Computed values

| formula | space group | system | functional | remark | result | expt. |
|---|---|---|---|---|---|---|
| Ti₄FeAu₃ | P4/mmm, no. 123 | under biaxial strain of -0.75% in the (110) plane | r²SCAN | - | lattice constant a 2.911 Å; lattice constant c 14.79 Å; density 11.10 g/cm³; mean distance to the nearest neighbour 2.718 Å; shortest distance from Fe to its first shell of neighbours 2.522 Å; longest distance from Fe to its first shell of neighbours 2.550 Å | - |
| Ta₈Nb₂VMo | I4/mmm, no. 139 | - | r²SCAN | - | density 14.09 g/cm³; mean distance to the nearest neighbour 2.806 Å; lattice constant a 4.618 Å; lattice constant c 19.68 Å; mean distance from the V site to its 8 nearest neighbours 2.775 Å | - |
| Sn₂WMoSe₈ | P3m1, no. 156 | +2.25% [0001]/[11̄00] shear strain | r2SCAN+rVV10 | - | density of states within about 0.4 eV of the Fermi level 0.233 states/eV per atom | - |
| Be3Hg3SeTe5 | P3m1 | +2% uniaxial strain along [0001] | MS-B86bl | - | volume 28.1 Å³/atom | - |
| Sr2Ir4CuSb3 | P-4m2 | - | GGA-PBEsol | - | calculated band gap 0.00 eV | - |
| Ba₂Al₇Sn | P4̄m2, no. 115 | - | GGA-PBEsol | - | volume 24.0 Å³/atom | - |
| Sr2Ca2AsBiO | I4mm | -1.5% biaxial strain in the (110) plane | HSE | - | onset of strong absorption (10 per μm) 2.654 eV; reflectance at 589 nm 26.60 %; refractive index at 589 nm 3.110; refractive index at 193 nm 1.581; extinction coefficient at 193 nm 1.936 | - |
| TaNbMn | Imma | spins alternating (001) planes | r²SCAN | - | density of states within about 0.4 eV of the Fermi level 0.708 states/eV per atom; largest spin moment on one atom 1.912 μB | - |
| Li2TlAsS4 | I-42m | +1.5% biaxial strain in the (100) plane | DFT-LDA | doubtful | hole mass (harmonic mean over directions) 0.632 m_e | - |
| BaGa₂PbO₆ | R3̄, no. 148 | - | r²SCAN | - | formation energy -1.99 eV/atom | - |
| Al₄GaN₅ | I4̄m2, no. 119 | - | PET-OMAD-S+D3(BJ) (machine-learned potential) | - | shear modulus (Hill average) 111.7 GPa; Young's modulus (Hill average) 282.2 GPa; elastic constant C11 380.8 GPa; elastic constant C12 60.28 GPa; elastic constant C13 156.4 GPa; elastic constant C33 282.6 GPa | - |
| Hf2Te3SCl4 | Cm | - | rev-vdW-DF2 | doubtful | electron effective mass 0.36 m_e | - |
| FeCo₂Ga | Fm3̄m, no. 225 | - | GGA-PBEsol | - | volume 11.2 Å³/atom | volume 11.80 Å³/atom (diffraction) |
| Ti₂VNi₃ | R3̄m, no. 166 | uniaxial strain ε = +1% along [11̄00] | GGA-PBEsol | - | density of states within about 0.2 eV of the Fermi level 1.355 states/eV per atom; energy relative to the unstrained cell 1.033 meV/atom; uniaxial stress, positive in tension 2.438 GPa | - |
| K₂Pt₄SeS₅ | Cm, no. 8 | - | SCAN | - | calculated band gap 1.47 eV | - |
| Sr₃Zr₂Se₇ | I4/mmm, no. 139 | - | GAM | doubtful: the gap is so narrow that the bands may be crossed or inverted | calculated smallest direct gap 0.587 eV | - |
| Ba₂Ru₂AsPF₂ | Imma, no. 74 | - | r²SCAN | - | lattice constant a 5.858 Å; lattice constant b 5.872 Å; lattice constant c 18.64 Å; density 6.427 g/cm³; mean distance to the nearest neighbour 2.484 Å; shortest distance from As to its first shell of neighbours 2.445 Å | - |
| Pt₅PbP | P4/mmm, no. 123 | - | GGA-PBEsol | - | density of states within about 0.2 eV of the Fermi level 0.354 states/eV per atom | - |
| BaZn2Bi2 | P-3m1 | - | WC | - | volume 30.3 Å³/atom | - |
| PdCrSe₄ | P2/m, no. 10 | - | rev-vdW-DF2 | - | volume 20.1 Å³/atom | - |
| Pb₈S₅Se₃ | C2/m, no. 12 | C2/m ordered phase, 38% dissimilar pairs | GGA-PBEsol | - | volume 26.7 Å³/atom | - |
| Ba2SrWS6 | C2/m | - | evGW@r2SCAN | - | calculated band gap 1.45 eV | - |
| Pd₄AuCuSn₂ | Pmmm, no. 47 | under biaxial strain of -3% in the (001) plane | PET-OMat-S (machine-learned potential) | - | energy relative to the unstrained cell 15.61 meV/atom; mean in-plane stress, positive in tension -5.356 GPa | - |
| LiMgIr₄Sn₄ | Pmm2, no. 25 | - | GGA-PBEsol | - | density of states within about 0.2 eV of the Fermi level 0.425 states/eV per atom | - |